crystal; space group; system; method; remark; result; lab value
Ga2S3; R-3m; -; DD-r2SCANH with spin-orbit coupling; -; lowest direct band-to-band transition energy minus band gap in DD-r2SCANH 0.44 eV; -
Mg2ZrNi; Cmcm; -; r²SCAN; -; K_0 65 GPa; -
Na9Ba10AgTe10F10; P-4; -; r2SCAN+rVV10; -; "density 4.89 g/cm^3; energy relative to the most stable decomposition products 14 meV/atom; cohesive energy 4.24 eV per atom"; -
cubic barium diselenide (BaSe2); Pa-3; -; r2SCAN+rVV10; -; heat of formation -1.49 eV per atom; -
orthorhombic molybdic anhydride (MoO3); Pna21; -; r2SCAN+U; -; "G 40 GPa; E 88 GPa"; -
Ba3SrIn4O10; P42/mmc; (100) surface; r²SCAN; -; surface energy γ 1.04 J m⁻²; -
Sc23MoTeSe23S24; P1; -; r²SCAN; the magnetic order is undecided; "site magnetic moment (max.) 1.90 μ_B; net magnetization 0.02 T; energy gain of the FM state over the most stable alternative spin configuration 0.0 meV per magnetic atom"; -
orthorhombic WKO3; Cmcm; -; r²SCAN; -; heat of formation -2.19 eV per atom; -
tetragonal Zn4NiBa4Cs2Si29(101) surface; I-4; without spin polarization; r²SCAN; -; surface energy γ 0.85 J m⁻²; -
cubic caesium lithium molybdate; -; -; r2SCAN+rVV10; -; heat of formation -2.33 eV per atom; -
CsOs2As2; I4/mmm; -; r²SCAN; -; "G 28 GPa; E 73 GPa"; -
tetragonal Sn2Ga3Rh2Ni2(001) surface; P4/nmm; without spin polarization; r²SCAN; -; surface energy γ 0.34 J m⁻²; -
monoclinic SnCr2F7; P2; -; r²SCAN; the magnetic order is undecided; "site magnetic moment (max.) 2.50 μ_B; net magnetization 0.54 T; abs((N_↑ − N_↓)/(N_↑ + N_↓)) at E_F 76 %; energy gain of the FM state over the most stable alternative spin configuration 1 meV per magnetic atom"; -
monoclinic Mn2Mg3O6; C2/m; ion: Cu, by: interstitial, directions: 1; a search for hops corrected in HSE06 (with a learned potential, which alone relaxed some or all structures); -; HSE06 diffusion barrier for interstitial copper along the most favourable path 1.89 eV; -
tetragonal SnCa2Te3; I4/mmm; -; DD-RSH-CAM with spin-orbit coupling; -; calculated smallest vertical gap relative to the band gap E_g, both from DD-RSH-CAM 0.00 eV; -
monoclinic Cd7I12; P2/m; -; r2SCAN+rVV10; -; K_0 16 GPa; -
cubic Bi3LaO6; Ia-3; -; PBEsol; -; magnetic moment 0.00 μB/atom; -
Li2Zr3Sn3N; P63/mcm; -; PBEsol; -; "density 6.72 g/cm^3; energy relative to the most stable decomposition products 24 meV/atom; N(E_F) 0.53 per eV per atom"; -
triclinic Al3Be2Zn2Li3S10; P1; -; r²SCAN; -; V/N 18.5 Å³ per atom; -
monoclinic Cd3MgY2As2Se4; Pm; -; r2SCAN+rVV10; -; magnetic moment 0.00 μB/atom; -
tetragonal Rb11SbTe4; I4/m; -; HSE06+D3; -; V/N 45.5 Å³ per atom; -
hexagonal Sn4Ti5; P63/mcm; -; r²SCAN; -; "G 69 GPa; E 171 GPa"; -
2H-tantalum(IV) telluride; -; -; r2SCAN+rVV10; -; V/N 27.6 Å³ per atom; TaTe2 (C2/m): volume = 26.32 Å³/atom (diffraction)
orthorhombic Au3Ag2K; Cmmm; -; LDA; -; heat of formation -0.14 eV per atom; -
orthorhombic InZn4NaK2F12; Imm2; -; r2SCAN+rVV10; -; heat of formation -2.69 eV per atom; -
hexagonal RePtN2; P63/mmc; -; PBEsol; -; V/N 11.0 Å³ per atom; -
Sn3BN3; P63/m; -; r²SCAN; -; "G 28 GPa; E 72 GPa"; -
monoclinic diniobium trioxide (Nb2O3); C2/c; -; r²SCAN; -; K_0 232 GPa; -
cubic sodium bismuth disulfide (NaBiS2); Fd-3m; -; r2SCAN+rVV10; -; V/N 23.4 Å³ per atom; -
monoclinic AsSeBr; P21/c; -; r2SCAN+rVV10; -; "density 4.41 g/cm^3; energy relative to the most stable decomposition products 34 meV/atom; cohesive energy 2.68 eV per atom"; -
rhombohedral WAu3SbTe3; R3m; -; r2SCAN+rVV10; -; "density 9.17 g/cm^3; cohesive energy 3.68 eV per atom"; -
tetragonal VTi2CrN4; I-4m2; interstitial H; r²SCAN; -; "single-atom hydrogen binding energy in the host -2.28 eV; change in cell volume induced by one extra hydrogen atom 4.6 Å³; H-induced change in net cell magnetic moment (one atom added) 0.14 μ_B"; -